DFT results

1. Li₃As [Fm-3m]: AM05 (remark: without LO-TO splitting) ω_max(Γ) 416 cm⁻¹
2. W₅AlTa₄ [P4/mmm], (001) in-plane biaxial strain of +1%, no out-of-plane cell relaxation: EAM (force field) (remark: without LO-TO splitting) ω_max(Γ) 259 cm⁻¹
3. MoGe₂C₃ [P3m1]: GGA-PBEsol (remark: without LO-TO splitting) ω_max(Γ) 704 cm⁻¹
4. AuBr₃ [R-3m]: PET-OMAD-S (machine-learned potential) (remark: without LO-TO splitting) ω_max(Γ) 160 cm⁻¹
5. Zn₃Hg₂Se₄Te [R3m], -0.5% biaxial strain parallel to (0001): Stillinger-Weber (force field) (remark: without LO-TO splitting) ω_max(Γ) 319 cm⁻¹
6. MoPt4 [I4/m], +1% biaxial strain in the (001) plane, other dimensions held: HSE06 hybrid DFT (remark: without LO-TO splitting) ω_max(Γ) 168 cm⁻¹
7. Al₃InSbAs₃ [P3m1], -1.5% biaxial strain parallel to (10-10): HSE06 hybrid DFT (remark: without LO-TO splitting) ω_max(Γ) 385 cm⁻¹
8. TiZrPt₂S₄Se₄ [C2/m]: rVV10 (remark: without LO-TO splitting) ω_max(Γ) 300 cm⁻¹
9. tetragonal WBaO₄, external pressure of 4.5 GPa: GGA-PBEsol (remark: without LO-TO splitting) ω_max(Γ) 932 cm⁻¹ [lab value: WBaO4 (scheelite, I41/a) at ambient pressure: highest zone-centre phonon 926 cm⁻¹ (single crystal, 300 K, Raman scattering)]
10. BeCd2ZnTe4 [R3m], +1% biaxial strain in the (0001) plane: r2SCAN meta-GGA (remark: without LO-TO splitting) ω_max(Γ) 460 cm⁻¹
11. Rh₂MgCaGe₂ [P-3m1]: GGA-PBEsol (remark: without LO-TO splitting) ω_max(Γ) 335 cm⁻¹
12. Ga₃InSb₄ [P-4m2]: PET-MAD-S 1.6 (machine-learned potential) (remark: without LO-TO splitting) ω_max(Γ) 217 cm⁻¹